* LiCdGa (P$\bar{6}$m2): r2SCAN meta-GGA calculated energy gap 0.00 eV
* NaNbN$_2$ (Cm), NSP calculation: r2SCAN meta-GGA calculated energy gap 1.70 eV
* CsRuHgAs (Cmcm): r2SCAN meta-GGA calculated energy gap 0.00 eV
* CaAl$_2$P$_2$ (P6$_3$/mmc): HSE06 hybrid DFT calculated energy gap 0.85 eV
* YCu2Si2 (I4/mmm): r2SCAN+rVV10 calculated energy gap 0.00 eV
* ErSc$_3$O$_6$ (Ibca): HSE06 hybrid DFT (remark: 4f levels left out) calculated energy gap 5.79 eV
* LuAuO2 (R-3m): HSE06 hybrid DFT calculated energy gap 3.54 eV
* Ta$_6$NbSb (Pm$\bar{3}$): r2SCAN meta-GGA calculated energy gap 0.00 eV
* LiGaSe$_2$ (I$\bar{4}$2d): HSE06 hybrid DFT calculated energy gap 3.24 eV; vs experiment: band gap = 3.4 eV (powder, optical band gap)
* KMgAs (P4/nmm): HSE06 hybrid DFT calculated energy gap 1.95 eV
* Ca$_3$Zn$_6$Ga$_5$ (C2/m): r2SCAN meta-GGA calculated energy gap 0.00 eV
* Na$_2$LuInO$_4$ (R$\bar{3}$m): r2SCAN+rVV10 calculated energy gap 2.50 eV
* LiNbO3-type MgTiO$_3$: DD-r2SCANH calculated energy gap 5.84 eV; vs experiment: MgTiO3 (R-3): band gap = 3.7 eV (298 K)
* RbHSe (Pmc2$_1$): DD-RSH-CAM with spin-orbit coupling calculated energy gap 4.95 eV
* LiAgGa$_2$S$_4$ (I$\bar{4}$): HSE06 hybrid DFT calculated energy gap 3.21 eV
* Cs$_3$Nb$_2$Cl$_{15}$ (P$\bar{1}$): HSE06 hybrid DFT calculated energy gap 2.99 eV